Calculated properties

DFT (r2SCAN) run on CrMoN (space group P4/nmm) finished: D(E) averaged from about 0.2 eV below to about 0.2 eV above EF = 0.445 states/eV per atom
DFT (r2SCAN) run on AuPd2RhMg4 (space group R-3m), under uniaxial strain of -1% in the [0001] direction finished: mean ε_trans = 0.241 %
hybrid DFT (HSE06) run on BiCuSeO (space group P4/nmm), -1.5% biaxial strain in the (001) plane finished: calculated minimum direct band gap = 1.643 eV
hybrid DFT (HSE06) run on ordered MgS0.6Se0.2Te0.2 (space group Imm2) finished: bulk modulus B0 = 52 GPa
DFT (PBEsol) run on ordered NbW0.5Mo0.5 (space group P4mm) finished: bulk resistivity × MFP, directional mean = 6.948 10⁻¹⁶ Ω m², ab-plane ρ × λ = 6.656 10⁻¹⁶ Ω m², ρλ figure of merit for c-axis transport = 7.617 10⁻¹⁶ Ω m², Poisson's ratio (Voigt–Reuss–Hill average) = 0.330, speed of sound (longitudinal, polycrystalline) = 5.521 km s⁻¹, transverse acoustic velocity vT in polycrystalline form = 2.780 km s⁻¹
DFT (r2SCAN) run on rutile-type zirconium dioxide finished: minimum optical phonon frequency ω_min at the Γ point (imaginary modes negative) = 119.8 1/cm, average lattice thermal conductivity at room temperature = 18.28 W/(m K), phonon thermal conductivity κph in the plane normal to c at room temperature = 16.15 W/(m K), lattice contribution to the c-axis thermal conductivity at room temperature = 22.53 W/(m K), isotropic average of the lattice thermal conductivity tensor at room temperature in the absence of isotopic disorder = 18.54 W/(m K); vs experimental value: ZrO2 (fluorite, Fm-3m): thermal conductivity 2.1 W/(m K); ZrO2 (phase not stated): thermal conductivity 1.97 W/(m K) (crucible material), thermal conductivity 0.0195 W/(cm K), or 1.95 W/(m K) (ceramic, 298 K)
vdW-DF3-opt1 run on NbAg2LiSe2S2 (space group P2) finished: energy relative to the composition-weighted average of LiAg2NbSe4 and LiAg2NbS4 in their P-42m forms = -3.213 meV atom⁻¹
hybrid DFT (HSE06) run on AlPdMg5 (space group P4/mmm) finished: D(E) averaged from about 0.2 eV below to about 0.2 eV above EF = 0.293 states/eV per atom
DFT (r2SCAN) run on W6B3C (space group Amm2) finished: E_form = -0.1 eV per atom
DFT (PBEsol) run on CuAuSr2 (space group Fm-3m) (remark: without LO-TO splitting) finished: highest-frequency Γ mode without LO–TO splitting = 134 1/cm
PET-OMat-S (machine-learned potential) run on L21 AlCu2Ti finished: V/N = 14 Å^3/atom; vs experimental value: volume 13.66 Å³/atom (diffraction)
PET-OMat-S (machine-learned potential) run on D0a Ni3Nb, ε_biax = +1.6% in the (010) plane finished: V/N = 13 Å^3/atom; vs experimental value: unstrained Ni3Nb (Pmmn): volume 12.44 Å³/atom (diffraction)
hybrid DFT (HSE06) run on CoFe2Ge (space group P4/mmm) (remark: doubtful) finished: bulk modulus B0 = 144 GPa
PET-OMat-S+D3(BJ) (machine-learned potential) run on ordered BiSeI0.25Br0.75 (space group Cm) finished: modulus of rigidity (Hill average) = 9.24 GPa, modulus of elasticity (Hill average) = 23.96 GPa, highest zone-center phonon frequency of the computed cell = 179.2 1/cm, energy relative to the composition-weighted average of BiSeI and BiSeBr in their P21/m forms = 1.444 meV atom⁻¹, Poisson's ratio (Voigt–Reuss–Hill average) = 0.296
DFT (r2SCAN) run on Hf2Sb (space group I4/mmm) finished: ab-plane ρ × λ = 18.65 10⁻¹⁶ Ω m², ρλ figure of merit for c-axis transport = 10.52 10⁻¹⁶ Ω m²
MACE-MPA-0 (machine-learned potential) run on Ga5CuY (space group P4/mmm) finished: modulus of rigidity (Hill average) = 37.27 GPa, modulus of elasticity (Hill average) = 94.94 GPa, elastic stiffness constant C11 = 115.1 GPa, elastic stiffness constant C12 = 35.52 GPa, elastic stiffness constant C13 = 48.65 GPa, elastic stiffness constant C33 = 138.7 GPa
SevenNet-0 (machine-learned potential) run on Gd3ScO (space group Pm-3m), at 4.5 GPa (remark: not the ground state) finished: V/N = 23 Å^3/atom
DFT (PBEsol) run on Al3Co2Nb3 (space group P-62m), cell parameters taken from Nb3Co2In3 finished: D(E) averaged from about 0.2 eV below to about 0.2 eV above EF = 0.651 states/eV per atom, spin polarisation of the electronic states near the Fermi level = -6.84 %, maximum site-projected spin moment = 0.761 μ_B
hybrid DFT (HSE06) run on vacancy-ordered double perovskite Cs2ZrBr6 (space group Fm-3m), on the lattice of Rb2ZrBr6 finished: calculated Eg = 3.8 eV; vs experimental value: Cs2ZrBr6 (Fm-3m): optical gap 3.76 eV (nanostructure, UV-visible absorption onset)
DFT (r2SCAN) run on SrLa2TiO6 (space group C2/m) finished: E_form = -3.5 eV per atom
TPSS run on InIr2Hf (space group P4/mmm) finished: D(E) averaged from about 0.2 eV below to about 0.2 eV above EF = 0.329 states/eV per atom, mean Fermi velocity ⟨vF⟩ = 6.057 10⁵ m/s
PBEsol+D3 run on strontium stannate (space group Cmcm) finished: V/N = 13 Å^3/atom; vs experimental value: SrSnO3 (Pnma): volume 13.13 Å³/atom (diffraction)
DFT (r2SCAN) run on ThSi2-type yttrium disilicide (space group I4_1/amd), ε_biax = -1.5% in the (110) plane finished: strain component in the direction normal to (110) = 1.195 %
DFT (r2SCAN) run on ordered In0.6Al0.4P0.6Sb0.4 (space group R3m), applied [11-20]–[0001] shear of +2.25% (remark: without LO-TO splitting) finished: highest-frequency Γ mode without LO–TO splitting = 428 1/cm
hybrid DFT (HSE06) run on ordered Mg0.25Cd0.25Hg0.5Se (space group I-42m), uniaxial ε_[100] = +1.6%, ε⊥ = 0 finished: minimum optical phonon frequency ω_min at the Γ point (imaginary modes negative) = 26.72 1/cm
DFT (PBEsol) run on Mo5Nb3 (space group Cmmm) finished: minimum optical phonon frequency ω_min at the Γ point (imaginary modes negative) = 173.7 1/cm, total EPC strength λ = 0.270, electronic MFP λe (T = 300 K) = 16.77 nm
B3PW91 run on ordered In0.75Ga0.25Se0.75S0.25 (space group R3m), at a pressure of 1 GPa finished: calculated minimum direct band gap = 1.482 eV
SevenNet-0+D3(BJ) (machine-learned potential) run on silica (space group I4/m) (remark: without LO-TO splitting) finished: highest-frequency Γ mode without LO–TO splitting = 901 1/cm; vs experimental value: SiO2 (P42/mnm): highest zone-centre phonon 966.2 cm⁻¹ (Raman)
LDA (VWN) run on TiPt2Se6 (space group P-3m1), at 8 GPa finished: D(E) averaged from about 0.2 eV below to about 0.2 eV above EF = 0.286 states/eV per atom
hybrid DFT (HSE06) run on SnHgAg2S2Se2 (space group Fmm2) finished: calculated minimum direct band gap = 0.614 eV
DFT (r2SCAN) run on lanthanum silver oxysulfide (space group Cmme) finished: V/N = 20 Å^3/atom; vs experimental value: LaAgOS (P4/nmm): volume 18.53 Å³/atom (diffraction)
hybrid DFT (HSE06) run on ZnAgNaSiTe4 (space group I-4) (remark: without LO-TO splitting) finished: highest-frequency Γ mode without LO–TO splitting = 358 1/cm